Task: estimate the r2SCAN+U+rVV10 result for CuS4O13 (P-1).
Answer: calculated smallest direct gap 2.20 eV

Q: What does r2SCAN+rVV10 give for the (0001) surface of TiSeS (P63mc)?
A: The γ_surf is 0.18 J/m².

Q: What does HSE give for CuInGeS4 (I-4)?
A: The calculated energy gap is 2.32 eV.

Task: estimate the r²SCAN result for Sc17SnSe18S18 (P1, no. 1).
Answer: volume per atom 21.7 Å^3/atom

Task: estimate the r²SCAN result for CsScZr2N4 (R-3m, no. 166).
Answer: volume per atom 14.5 Å^3/atom

Task: estimate the r2SCAN+rVV10 result for cadmium hydroxyfluoride (Cd(OH)F) (P6_3mc, no. 186).
Answer: bulk modulus K 53 GPa

Task: estimate the r²SCAN result for LaPtThN3 (Imm2, no. 44).
Answer: volume per atom 15.4 Å^3/atom

Task: estimate the r2SCAN+U+rVV10 result for NaCrF6 (P-1, no. 2) (remark: the magnetic order is undecided).
Answer: net magnetic moment μ 0.12 μ_B/atom

Task: estimate the r2SCANh result for InRe3N6 (P6_322, no. 182).
Answer: volume per atom 11.7 Å^3/atom

Task: estimate the r2SCAN+U+rVV10 result for KCu3O4 (Pm-3n, no. 223).
Answer: volume per atom 10.9 Å^3/atom

Task: estimate the HSE result for ZnBe2S3 (Cmc2_1, no. 36).
Answer: calculated smallest direct gap 4.95 eV, calculated density 3.11 g/cm3 and energy relative to competing phases 17 meV/atom

Q: What does r²SCAN give for a neutral Sr vacancy in NaSr4Ir12B12 (F222, no. 22)?
A: The ΔM_tot per vacancy is 0.00 Bohr magnetons.

Q: What does HSE give for NaLiTiCl6 (R-3, no. 148)?
A: The calculated smallest direct gap is 3.75 eV.

Task: estimate the r²SCAN result for a neutral S vacancy in Cs2K3Li3BaMgNi2As4S4 (P-1, no. 2).
Answer: ΔM_tot per vacancy 0.00 Bohr magnetons

Task: estimate the r2SCAN+rVV10 result for the (11-20) surface plane of ordered In0.5Ga0.5Te (R3m, no. 160).
Answer: γ_surf 0.27 J/m²

Q: What does r²SCAN give for the (30-31) surface plane of GdHS (P-6m2, no. 187)?
A: The γ_surf is 1.12 J/m².

Task: estimate the the study of a defect (r2SCAN+rVV10, against HSE06's band edges) result for interstitial H in ordered WSe1.5S0.5 (Pnma, no. 62).
Answer: ΔEf of the defect at midgap under optimal growth conditions for its formation 1.77 eV

Q: What does r²SCAN give for Be4AlSi2C4N (P3m1, no. 156)?
A: The volume per atom is 8.6 Å^3/atom.

Q: What does r2SCAN+rVV10 give for the (001) surface plane of tin sesquiselenide (Sn2Se3) (C2/m, no. 12)?
A: The γ_surf is 0.18 J/m².

Task: estimate the evGW0 result for GaAlO3 (R3c, no. 161).
Answer: calculated energy gap 7.18 eV
Experimentally, GaAlO3 (alloy, R-3c) has a band gap of 6.45 eV (film, XPS energy-loss onset).

Task: estimate the r²SCAN result for TiNbWPb (I4/mmm).
Answer: shear modulus 34 GPa and Young modulus 93 GPa

Task: estimate the HSEsol result for SrCaSi2P4 (I-4, no. 82).
Answer: calculated energy gap 1.94 eV

Q: What does r²SCAN give for the (01-12) surface plane of Zr2PO2 (P-3m1, no. 164)?
A: The γ_surf is 0.88 J/m².

Q: What does r2SCAN+rVV10 give for CaMg4Se4S (I4/m, no. 87)?
A: The bulk modulus K is 66 GPa.